Computed values

* NbScO4 (No. 119): HSE06 theoretical least direct gap 3.74 eV [observed: NbScO4 (monoclinic wolframite-type, P2/c): band gap 4.8 eV (powder, UV-vis diffuse reflectance)]
* Ca2ZnN2 (I4/mmm): r2SCAN theoretical least direct gap 1.37 eV [observed: smallest direct gap 1.9 eV (crystalline Ca2ZnN2, powder)]
* In2Te5 (No. 12): r2SCAN+rVV10 theoretical least direct gap 1.27 eV
* BiAlTeO6 (P-31c): HSEsol theoretical least direct gap 4.10 eV, theoretical band gap with spin-orbit coupling 3.33 eV, density 6.98 g/cm³, energy above competing phases -10 meV/atom
* Cu3Y3Sb4 (No. 220): HSE06 theoretical least direct gap 0.69 eV, theoretical band gap with spin-orbit coupling 0.50 eV
* MgLi2SiTe4 (No. 82): HSE06 theoretical least direct gap 2.65 eV, theoretical band gap with spin-orbit coupling 2.32 eV
* Cu2SrSiSe4 (No. 18): r2SCANh theoretical least direct gap 1.96 eV, density 4.95 g/cm³
* TaSbO5 (No. 13): HSE06 theoretical least direct gap 2.21 eV, theoretical band gap with spin-orbit coupling 2.22 eV, density 7.73 g/cm³, energy above competing phases 17 meV/atom
* BiCs3Te3 (No. 198): HSE06 theoretical least direct gap 2.22 eV, theoretical band gap with spin-orbit coupling 1.82 eV
* Rb2TeO3 (No. 14): HSE06 theoretical least direct gap 5.08 eV
* ThP2O7 (Pca21): HSE06 theoretical least direct gap 7.24 eV, theoretical band gap with spin-orbit coupling 7.21 eV
* Y4PoTe5 (No. 26): HSE06 theoretical least direct gap 0.55 eV
* Na4ZnWN4 (I222): HSE06 theoretical least direct gap 3.18 eV, theoretical band gap with spin-orbit coupling 2.75 eV, density 4.57 g/cm³, energy above competing phases 28 meV/atom
* BeHgTe2 (No. 122): HSE06 theoretical least direct gap 1.89 eV, theoretical band gap with spin-orbit coupling 1.59 eV
* NbO(PO4) (P4/n): r2SCAN theoretical least direct gap 4.03 eV
* CuI (P-3m1): HSE06+D3 theoretical least direct gap 2.96 eV, theoretical band gap with spin-orbit coupling 2.66 eV, density 6.25 g/cm³, energy above competing phases 7 meV/atom [observed: CuI (F-43m): band gap 3.12 eV, density 5.63 g/cm³ (298 K); CuI (γ, zincblende, F-43m): band gap 3.12 eV (0 K, direct)]
* InSc2Au2AgO6 (No. 12): HSE06 theoretical least direct gap 2.86 eV
* UPd2Se4 (No. 88): HSE06 theoretical least direct gap 0.83 eV
* AlCuSiTe4 (No. 82): HSE06 theoretical least direct gap 2.06 eV
* GaFeCa2O6 (No. 14): HSE06 theoretical least direct gap 2.09 eV
* ZnCs3Br5 (No. 140): HSE06 theoretical least direct gap 5.00 eV
* BiNb3O10 (P-1): r2SCANh theoretical least direct gap 2.84 eV, density 6.27 g/cm³, energy above competing phases 100 meV/atom
* NaInGe2O6 (C2/c): HSE06 theoretical least direct gap 4.60 eV, density 4.95 g/cm³, energy above competing phases -16 meV/atom
* Mg11V10O21 (Cm): HSE06 theoretical least direct gap 3.13 eV
* AlMg2SiSe4 (No. 164): HSE06 theoretical least direct gap 1.34 eV, theoretical band gap with spin-orbit coupling 1.25 eV, density 3.74 g/cm³, energy above competing phases 33 meV/atom
* Be4B6O13 (I-43m): r2SCANh theoretical least direct gap 8.33 eV, density 3.05 g/cm³, energy above competing phases 51 meV/atom
* Ga3Sc2La3O12 (No. 230): HSE06 theoretical least direct gap 5.02 eV, theoretical band gap with spin-orbit coupling 4.99 eV
* MgCuAgSiS4 (No. 82): HSE06 theoretical least direct gap 3.04 eV, theoretical band gap with spin-orbit coupling 2.91 eV, density 3.59 g/cm³, energy above competing phases 22 meV/atom
* cubic double perovskite BiYBa2O6: HSE06 theoretical least direct gap 3.86 eV
* Mn3La2O9 (No. 12): HSE06 theoretical least direct gap 1.85 eV
* Ti7O11N2 (No. 12): HSE06 theoretical least direct gap 2.58 eV, density 3.94 g/cm³, energy above competing phases 36 meV/atom
* Ta2O5 (C2/m): HSE06 theoretical least direct gap 4.20 eV [observed: Ta2O5 (Amm2): band gap 4.0 eV (powder, diffuse reflectance)]